DFT results

Cd5Hg2SeTe6 in Imm2, neutral Cd interstitial, 28-atom cell | r²SCAN+D3(BJ) | calculated maximum bandgap in the neighbourhood of the Fermi energy: 0.490 eV | calculated HOMO-LUMO gap: 0.490 eV
alpha-GaN, B_Ga, substituted fraction x = 1/18 | DFT (r2SCAN) | calculated maximum bandgap in the neighbourhood of the Fermi energy: 2.441 eV | calculated HOMO-LUMO gap: 2.441 eV [experimental value: undoped GaN (hexagonal, P63mc): band gap 3.44 eV (298 K)]
Al₂PSb in #46, As_P (site 2 of 2), substituted fraction x = 1/8 | DFT (PBEsol) | calculated maximum bandgap in the neighbourhood of the Fermi energy: 0.243 eV | calculated HOMO-LUMO gap: 0.243 eV
BiSbSe₂Te, Va_Se⁰ (next to 2 Bi and 1 Sb) in a sheet, 20-site supercell | DFT (LDA) (remark: doubtful: the k-points may have missed a band edge, or a crossing of bands) | calculated maximum bandgap in the neighbourhood of the Fermi energy: 0.440 eV
HfSn4S7Se3 in P1, P substituting for Se (site 1 of 3), 1 in 6 | PBE+D3(BJ) (remark: doubtful: the moment doesn't fit the electron count, so bands are partly filled on this k-mesh) | calculated maximum bandgap in the neighbourhood of the Fermi energy: 0.396 eV | calculated HOMO-LUMO gap: 0.000 eV
NaBS2 in P21/c, neutral Na vacancy, 32-atom cell | DFT (LDA) (remark: doubtful: the moment doesn't fit the electron count, so bands are partly filled on this k-mesh) | calculated maximum bandgap in the neighbourhood of the Fermi energy: 2.033 eV | calculated HOMO-LUMO gap: 0.000 eV
HfSnO₄ in #65, Va_Hf⁰, 24-site supercell | DFT (LDA) | calculated maximum bandgap in the neighbourhood of the Fermi energy: 2.536 eV | calculated HOMO-LUMO gap: 0.000 eV
ZnLiPS₄ in #82, Si_P, substituted fraction x = 1/5 | DFT (r2SCAN) | calculated maximum bandgap in the neighbourhood of the Fermi energy: 3.111 eV | calculated HOMO-LUMO gap: 0.000 eV [experimental value: undoped ZnLiPS4 (I-4): band gap 3.38 eV (powder, optical gap)]
AlGaSb₂ in #160, Va_Sb⁰ (next to 1 Al and 3 Ga), 28-site supercell | AM05 | calculated maximum bandgap in the neighbourhood of the Fermi energy: 0.411 eV | calculated HOMO-LUMO gap: 0.000 eV
SnO in #31, Oᵢ⁰, (010)-oriented, in-plane biaxial strain of +2.4%, supercell size 32 atoms | DFT (r2SCAN) | calculated maximum bandgap in the neighbourhood of the Fermi energy: 1.581 eV | calculated HOMO-LUMO gap: 1.581 eV [experimental value: undoped SnO (P4/nmm): band gap 0.7 eV (indirect, approximate)]
Ga₅In₂P₇ in #44 | DFT (PBEsol) | calculated maximum bandgap in the neighbourhood of the Fermi energy: 1.145 eV | calculated HOMO-LUMO gap: 1.145 eV
Mg₂SSe in #115, Sb_Se, substituted fraction x = 1/8 | DFT (r2SCAN) | calculated maximum bandgap in the neighbourhood of the Fermi energy: 1.868 eV | calculated HOMO-LUMO gap: 0.000 eV